{"formula": "ordered Mg0.625Cd0.375S", "sg": "P222", "case": "+1% uniaxial strain along [100]", "xc": "HSE06@PBE", "calculated E_gap [eV]": 3.4}
{"formula": "Co3Ni", "sg": "Pm-3m", "xc": "DFT (PBEsol)", "calculated E_gap [eV]": 0.0}
{"formula": "ZrTiSe4", "case": "sheet, -0.5% biaxial strain in its plane", "xc": "DFT (PBE)", "calculated E_gap [eV]": 0.0}
{"formula": "Mo3Al", "sg": "Immm", "xc": "rSCAN", "calculated E_gap [eV]": 0.0, "measured": "Mo3Al (Pm-3n): band gap 0 eV (a metal, no gap)"}
{"formula": "NbWS4", "sg": "P-3m1", "xc": "GFN1-xTB (tight binding)", "calculated E_gap [eV]": 0.0}
{"formula": "ordered In0.5Ga0.5P", "sg": "P3m1", "case": "+1.6% uniaxial strain along [0001], other dimensions held", "xc": "PBE0@PBE", "calculated E_gap [eV]": 2.3, "measured": "unstrained In0.5Ga0.5P (alloy, F-43m): band gap 1.9 eV (298 K, direct, random alloy (disordered Ga/In))"}
{"formula": "RbCu4S3", "sg": "P4/mmm", "xc": "WC", "calculated E_gap [eV]": 0.0}
{"formula": "Sr2HfZrO6", "sg": "P4/mmm", "case": "at 6 GPa", "xc": "HSE06@PBE", "calculated E_gap [eV]": 5.5}
{"formula": "Zr4CP4", "sg": "I4/mmm", "case": "on the lattice of Zr4CAs4", "xc": "RPBE", "remark": "doubtful: so small a gap may close between the k-points", "calculated E_gap [eV]": 0.0}
{"formula": "SiO2", "sg": "I41/amd", "xc": "TPSS", "calculated E_gap [eV]": 6.5, "measured": "SiO2 (phase not stated): band gap 9.0 eV (300 K)"}
{"formula": "GaAs", "sg": "R-3m", "xc": "WC", "remark": "doubtful: the gap is so narrow that the bands may be crossed or inverted", "calculated E_gap [eV]": 0.1, "measured": "GaAs (cubic, F-43m): band gap 1.4 eV (298 K)"}
{"formula": "YSeH", "sg": "P-6m2", "case": "-1.2% uniaxial strain along [11-20]", "xc": "HSE06@PBE", "calculated E_gap [eV]": 2.4}
{"formula": "AgNiAsCl", "sg": "R3m", "case": "at 10 GPa", "xc": "r2SCAN meta-GGA", "calculated E_gap [eV]": 0.0}
{"formula": "cristobalite-type BPO4", "sg": "I-4", "xc": "GW (G0W0@LDA)", "calculated E_gap [eV]": 10.3}
{"formula": "LaTiO2Te", "sg": "P4/mmm", "xc": "DFT-LDA", "calculated E_gap [eV]": 0.0}
{"formula": "Hf6BSn2", "sg": "P-62m", "case": "on the lattice of Ti6BSn2", "xc": "WC", "calculated E_gap [eV]": 0.0}